DFT results

Crystal & Symmetry & Case & Theory & Remark & Result & experimental value \\
\hline
RbPSe6 & Pca21 & - & PBE & - & energy of formation -0.35 eV per atom & - \\
rocksalt lead monoselenide & Fm-3m & geometry optimized at the r²SCAN+rVV10 level & HSE06 & - & calculated band gap 0.74 eV & band gap = 0.28 eV (direct) \\
alpha-MoO3 & Pnma & on the r2SCAN+rVV10 structure & LC-ωPBE & - & calculated least direct gap 9.58 eV & MoO3 (orthorhombic alpha-MoO3, Pnma): smallest direct gap = 3.2 eV (nanostructure, diffuse reflectance spectroscopy) \\
yttrium nickel borocarbide & I4/mmm & - & PBEsol, at 300 K with vibrations, on the crystal relaxed again in that & - & volume 10.7 Å³ per atom & - \\
chromium carbonyl & Pnma & - & PET-OMATPES (a learned potential that was trained on r2SCAN), at its own relaxed structure and not DFT's & - & energy of formation -0.72 eV per atom & - \\
wolframite-type magnesium wolframate & P2/c & - & BLYP & - & volume 11.6 Å³ per atom & volume = 10.98 Å³/atom (diffraction) \\
half-Heusler TiNiSb & - & - & PBEsol & - & lattice constant a 5.873 Å & a = 5.872 Å (diffraction) \\
aluminum trichloride & C2/m & - & LAK & - & volume 22.4 Å³ per atom & volume = 22.09 Å³/atom (diffraction) \\
Sr5Nb4O15 & P-3c1 & - & HSE06 & - & electronic permittivity 4.21 & - \\
perovskite YTiO3 & - & - & rev-vdW-DF2 & - & spin moment of Ti 0.62 μB & ordered moment = 0.77 μB (powder, for Ti, low temperature, neutron diffraction) \\
double perovskite lanthanum magnesium titanate & - & - & r2SCAN & - & electronic permittivity 4.81 & - \\
hemimorphite (Zn4Si2O7(OH)2·H2O) & - & - & r2SCAN0 & - & calculated band gap 6.36 eV & - \\
spinel CdCr2O4 & Fd-3m & on the r2SCAN+U structure & r2SCAN+U with independent particles and G0W0's gap, at 589 nm & - & refractive index 2.23; birefringence 0.000 & - \\
nickel tungsten oxide & P2/c & - & LDA & the highest of several in any direction & LO phonon at Γ 817 cm⁻¹ & - \\
Pb4Ga4GeS12 & P-421c & - & HSEsol & - & calculated least direct gap 3.10 eV & band gap = 2.28 eV (optical absorption edge) \\
thallium arsenic selenide & R3m & - & B3LYP & it relaxed far from the starting structure & volume 36.7 Å³ per atom & volume = 28.50 Å³/atom (diffraction) \\
bismuth silicon oxide & I23 & - & HSEsol & - & volume 15.3 Å³ per atom & volume = 15.63 Å³/atom (diffraction) \\
K2EuGeSe5 & P21/c & - & r2SCAN+D4 & - & net moment 0.78 μB per atom & - \\
otavite (cadmium(II) carbonate) & - & - & PBE+D3 & - & isotropic shear modulus 33.8 GPa; isotropic Young's modulus 90.9 GPa; isotropic Poisson's ratio 0.345; elastic constant C11 180 GPa; elastic constant C12 94.4 GPa; elastic constant C13 74.0 GPa & - \\
Li2PbGeS4 & I-42m & on the r2SCAN structure & HSE06 with spin-orbit coupling & - & calculated least direct gap 2.19 eV & - \\
CaSi2B2O8 & Pnma & - & PBE+D3 & of the electrons alone, at long wavelengths & refractive index 1.68; birefringence 0.00545 & refractive index = 1.633 (danburite, at 589 nm), size of the birefringence = 0.006 (danburite, single crystal, at 589 nm, approximate, yellow natural gem) \\
1T-platinum disulphide & - & - & r2SCAN+rVV10 & the highest of several in any direction & LO phonon at Γ 328 cm⁻¹ & - \\
CoCO3 & R-3c & - & revPBE & - & volume 9.9 Å³ per atom & volume = 9.39 Å³/atom (diffraction) \\
sodium octaborate & P21/c & - & r2SCANh & - & volume 10.4 Å³ per atom & volume = 10.47 Å³/atom (diffraction) \\